crystal  symmetry  system  method  remark  result  measured
KCsSF6  No. 149  -  SevenNet-l3i5 (machine-learned potential)  without LO-TO splitting  maximum zone-center phonon frequency (no LO-TO splitting) 532 cm⁻¹  -
hexagonal Sb2Te  P-3m1  +1.5% shear strain between [11-20] and [1-100]  r²SCAN  -  electronic DOS in a window of about ±0.2 eV centered on the Fermi energy 0.072 states/eV per atom  -
L12 SnPd3  -  biaxially strained by -3% in the (001) plane, cell otherwise fixed  r²SCAN  -  E_strain 36.82 meV/atom; avg. in-plane stress (+ = tension) -13.28 GPa  -
magnesium tin selenide Mg4SnSe5  No. 166  strained +3.38% in shear between [0001] and [11-20]  GGA-PBEsol  doubtful  electron band mass 0.27 m0  -
B6P3AsSb2  P3m1  -  r²SCAN  -  elastic stiffness constant C33 348.0 GPa; elastic stiffness constant C44 113.8 GPa; Poisson's ratio (Hill) 0.147; empirical-model Hv 18.93 GPa; aggregate compressional wave velocity V_P 8.060 km s⁻¹; polycrystalline shear wave velocity 5.183 km s⁻¹  -
potassium calcium iodide K2CaI4  No. 139  -  GGA-PBEsol  -  lowest zone-centre optic mode frequency (negative when imaginary) -33.18 cm⁻¹  -
Sc2NaInSe4  P2/m  -  GGA-PBEsol  -  E_form -1.37 eV/atom  -
GeAsSe  Pnna  -  r2SCAN+D3(BJ)  -  longest center-to-vertex distance in the Se coordination polyhedron 2.379 Å  -
TiCoP  F-43m  -  DFT-LDA  -  lowest zone-centre optic mode frequency (negative when imaginary) 324.9 cm⁻¹  -
lanthanum iridium oxide La4IrO7  No. 12  pressure: 8 GPa  r²SCAN  -  longest center-to-vertex distance in the O coordination polyhedron 2.480 Å; volumetric change -5.679 %  -
C14H12F12I2N2  P-1  at 4 GPa  HISS  -  computed E_g^dir 5.566 eV  -
Na2BiFeO4  P2/m  -  GGA-PBEsol  doubtful  reciprocal of the direction-averaged inverse hole effective mass 0.724 m0  -
high-temperature tetragonal niobium oxide phosphate  -  -  HSE06+BSE  -  E_b (lowest direct exciton) 1.458 eV; photon energy of the first optically allowed exciton resonance 4.507 eV; BSE refractive index at 589 nm 1.983  -
rhombohedral perovskite lanthanum cobalt oxide  -  (0001) in-plane biaxial strain of +1%  r²SCAN  -  E_strain 2.323 meV/atom; avg. in-plane stress (+ = tension) 3.595 GPa  -
CuCl  F-43m  on the lattice of CuBr  GFN1-xTB (tight binding)  -  bulk modulus 28 GPa  CuCl (F-43m): bulk modulus = 38.1 GPa (powder, high-pressure neutron diffraction)
PdRu8  I4/mmm  -  HSE  -  bulk modulus 323 GPa  -
intermetallic Cd4MnPd5  No. 123  without spin polarization  HSE  doubtful: the cell isn't fully relaxed  atomic volume 16.4 Å³ per atom  -
Ni2Na2TeO6  No. 12  -  r²SCAN  -  computed E_g sampled on the k-grid (possibly larger than the full-zone gap, set to 0 when less than 0.1 eV) 2.23 eV  -
manganese aluminum (MnAl)  No. 221  -  PBEsol+DMFT  -  maximum long-time d-shell magnetic moment in the paramagnetic phase 2.516 μB; largest instantaneous d-electron local moment 2.934 μB  -
Cu4Zn5  I4/mmm  +1% biaxial strain in the (001) plane  r²SCAN  -  lattice strain perpendicular to the (001) planes -1.583 %  -
FeCuBa2O3S  No. 129  biaxially strained by -3.6% in the (100) plane, cell otherwise fixed  r²SCAN  -  mean nearest-neighbour distance 2.211 Å; shortest O–neighbor distance in the first coordination shell 1.886 Å; longest center-to-vertex distance in the O coordination polyhedron 2.025 Å  -
CdAu2SiS2Se2  No. 5  -  DFT-LDA  doubtful: it includes the strain energy of another functional's geometry  E_form -0.25 eV/atom  -
As4PbS8  No. 216  pressure: 4.5 GPa  LAK  doubtful: the gap is so narrow that the bands may be crossed or inverted  computed band-gap energy 0.11 eV  -
intermetallic Mg3InHf4Co6  No. 6  -  vdW-DF2  -  atomic volume 17.3 Å³ per atom  -